| Compound | Symmetry | System | measured | Theory | Remark | Result |
|---|---|---|---|---|---|---|
| K2MoF5 | Pnma, #62 | - | - | r2SCAN+rVV10 | - | bulk modulus B_0 33 GPa |
| Heusler Pd2ZrIn | - | - | - | r²SCAN | - | formation energy per atom -0.8 eV per atom |
| Sc5O6(11-1) surface | C2/m, #12 | - | - | r²SCAN | - | surface energy per unit area 1.3 J/m^2 |
| La4Au4O11(OH) | P1, #1 | - | - | r²SCAN | - | volume 15 A^3/atom |
| Ta3Ga2(110) surface | P4_132, #213 | slab: large | - | BEEF-vdW, on RPBE's structures | - | H adsorption energy (BEEF-vdW) -0.80 eV |
| Bi3AsTe3 | R3m | - | - | r2SCAN+rVV10 | - | formation energy per atom -0.2 eV per atom |
| La2GeS | I4_1/amd, #141 | - | - | r2SCAN+rVV10 | - | crystal density 5.67 g/cm3; energy relative to the most stable decomposition products -3 meV/atom; cohesive energy per atom 5.66 eV per atom; DOS at E_F 0.21 per eV per atom |
| NiGa7Si8O28 | P1 | - | - | r²SCAN | - | crystal density 4.19 g/cm3; energy relative to the most stable decomposition products 54 meV/atom; cohesive energy per atom 5.70 eV per atom |
| MgMo2O7 | P2_1/c, #14 | - | volume 15.68 Å³/atom (diffraction) | r²SCAN | - | volume 16 A^3/atom |
| MgB7 | Imma, #74 | - | band gap 1.9 eV (single crystal, UV-vis spectroscopy) | HSE | - | calculated band-gap energy 2.1 eV |
| Ag2Zn2F7 | Fd-3m, #227 | - | - | r²SCAN | - | formation energy per atom -2.0 eV per atom |
| ordered In0.875Al0.125Sb | F-43m, #216 | Ge_Sb | - | a hydrogen-like model (on r2SCAN+rVV10's band mass) | a hydrogen-like estimate | acceptor CTL w.r.t. VBM 0.03 eV; depth of the deepest CTL from the closest band edge 0.03 eV |
| Zr15IrO32 | P1, #1 | - | - | r²SCAN | - | formation energy per atom -3.5 eV per atom |
| Cr4OsGaC2 | P-6m2, #187 | - | - | r²SCAN | - | formation energy per atom 0.0 eV per atom |
| L10 FePd(101) surface | P4/mmm, #123 | - | - | RPA, on RPBE's structures | - | hydrogen adsorption energy in the random phase approximation -0.27 eV |
| ZrCu4Ag | F-43m, #216 | - | - | RPBE | - | RPBE ΔΔE_ads (Cl − OH) -0.539 eV |